DFT results

Ba2TlTaO6 (space group Fm-3m, #225), +0.8% strain applied along the [001] axis
functional: HSE06
calculated band gap: 3.99 eV

beta-Ga2O3 (space group C2/m, #12)
functional: PBE0
calculated band gap: 4.81 eV
experimental value: band gap = 4.8 eV (β, 298 K)

Sc2Se3 (space group Immm, #71)
functional: PBEsol
minimum optical phonon frequency ω_min at the Γ point (imaginary modes negative): 70.15 cm^-1

ordered Zr0.5Ti0.5GeSb (space group P4mm, #99)
functional: r2SCAN
volume: 20.0 Å^3/atom

LiSrSb (space group P4/nmm, #129)
functional: LMBJ
remark: doubtful
average electron effective mass: 0.57 m0

Hf3Zn2In (space group P4/mmm)
functional: PET-OMat-S (machine-learned potential)
remark: without LO-TO splitting
highest optical phonon frequency at Γ: 177 cm^-1

RbLa2TlSe4 (space group P-6m2, #187), keeping the RbY2TlSe4 lattice
functional: r2SCAN
mean NN distance: 3.043 Å
La-site bond length averaged over the 6 nearest neighbours: 2.961 Å

HP3-SiS2
functional: PET-OMat-S (machine-learned potential)
minimum optical phonon frequency ω_min at the Γ point (imaginary modes negative): 107.9 cm^-1
Tr(κ_L)/3 at 300 K: 11.59 W m-1 K-1
lattice thermal conductivity κ_⊥ (normal to c) at 300 K: 11.01 W m-1 K-1
lattice thermal conductivity in the c direction at 300 K: 12.73 W m-1 K-1
orientation-averaged phonon thermal conductivity at 300 K for isotopically pure material: 11.75 W m-1 K-1

ordered Cd0.25Zn0.75Se (space group R3m, #160), (11-20) in-plane biaxial strain of +2.4%
functional: Stillinger-Weber (force field)
volume: 24.6 Å^3/atom

Ca3SnPb2Te6 (space group C2/m, #12)
functional: r²SCAN-L
average electron effective mass: 0.16 m0

WNb2C3 (space group Amm2, #38), keeping the WMo2C3 lattice
functional: r2SCAN
electron-phonon coupling constant λ: 0.875
electronic mean free path at T = 300 K: 3.055 nm

BN (space group P-6m2, #187), +0.5% strain applied along the [0001] axis
functional: HSE06
calculated minimum direct band gap: 5.839 eV
experimental value: BN (hexagonal (h-BN), P63/mmc): smallest direct gap = 6.4 eV (film, 300 K, photocurrent spectroscopy)